- trigonal Pd₂Zn₃ (P-3m1, No. 164): r²SCAN+D3(BJ) calculated band gap 0.0 eV
- rhombohedral CsLaIn₂Br₆ (R3, No. 146): HISS calculated band gap 4.1 eV
- monoclinic Pb₂Zn₃CdO₆ (C2, No. 5): AM05 calculated band gap 1.4 eV
- trigonal Tl₂Al₂SeTe₃ (P3m1, No. 156): DFT-HSE06 calculated band gap 0.2 eV
- BaCaIr2N2 (P-4m2): HISS calculated band gap 0.0 eV
- trigonal GeSi₅C₅Sn (P3m1, No. 156), at 5 GPa: DFT-HSE06 calculated band gap 0.0 eV
- BeCd3S2Se2 (R3m), -0.5% biaxial strain in the (10-10) plane: evGW0@r²SCAN calculated band gap 2.0 eV
- rhombohedral V₂GeO (R3m, No. 160): DFT (LDA) calculated band gap 0.0 eV
- cubic ordered W₀.₆₂₅Mo₀.₃₇₅ (Im-3m, No. 229): r²SCAN-L calculated band gap 0.0 eV
- monoclinic In₅P₂AsNSb (Cm, No. 8): r²SCAN+SOC calculated band gap 0.0 eV
- hexagonal ZrTa₂C (P6₃/mmc, No. 194), with the lattice vectors of ZrW₂C: DFT-HSE06 calculated band gap 0.0 eV
- CaMnBr6 (C2): DD-r²SCANH calculated band gap 1.4 eV
- monoclinic Y₄Co₄InGa (C2/m, No. 12): DFT-HSE06 (remark: doubtful: it relaxed to a cell whose proportions differ from the given one's by over 8%) calculated band gap 0.0 eV
- cubic MnGa₄ (Im-3m, No. 229): DFT-HSE06 calculated band gap 0.0 eV; vs observed: band gap = 0 eV (a metal, no gap)
- SrPtCuZn (R3m), +1.6% uniaxial strain along [1-100]: DFT-HSE06 calculated band gap 0.0 eV
- cubic magnesium oxide (Pm-3m, No. 221): DD-r²SCANH calculated band gap 5.9 eV; vs observed: MgO (rock-salt, Fm-3m): band gap = 7.8 eV (approximate)
- rhombohedral CsClF₆ (R-3, No. 148): HSE12 calculated band gap 5.0 eV
- monoclinic AlSiTe₃ (C2/m, No. 12): evGW@r²SCAN calculated band gap 1.9 eV
- trigonal Ca₂MgO₃ (P-3m1, No. 164): DFT-HSE06 calculated band gap 5.7 eV
- tetragonal LaTiGaGe₂ (I-4m2, No. 119): WC calculated band gap 0.0 eV
- orthorhombic CaGe (Cmcm, No. 63), -3% equibiaxial strain in (001): DFT-PBEsol calculated band gap 0.0 eV
- MnCu5 (Cmmm): HSEsol calculated band gap 0.0 eV
- trigonal Ca₂RuZn₆ (P-3m1, No. 164): DFT-HSE06 calculated band gap 0.0 eV
- monoclinic Ga₂AlB₃N₂P₄ (Cm, No. 8), +1.5% equibiaxial strain in (001), other strain components zero: DFT-HSE06 calculated band gap 1.0 eV
- monoclinic NbW₄Mo (C2/m, No. 12): DFT-PBEsol calculated band gap 0.0 eV
- triclinic SiGeN₂O (P1, No. 1), +0.75% equibiaxial strain in (001): DFT-r2SCAN calculated band gap 4.0 eV
- GaAl3As2P2 (P3m1): DFT-PBEsol calculated band gap 1.3 eV
- monoclinic ordered TiS₁.₅Se₀.₅ (Pm, No. 6): DFT-HSE06 (remark: doubtful) calculated band gap 0.3 eV
- tetragonal In₂Ga₂Sb₃As (P4mm, No. 99): r²SCAN+SOC calculated band gap 0.0 eV
- ScCo2NiC (P4/mmm): DFT-HSE06 calculated band gap 0.0 eV
- monoclinic TlHfS₂Cl (P2₁/m, No. 11), -1.5% axial strain in the [010] direction: MS2 calculated band gap 1.6 eV
- tetragonal W₂TaMo₃ (P4mm, No. 99), with the lattice vectors of Ti₂TaMo₃: TM calculated band gap 0.0 eV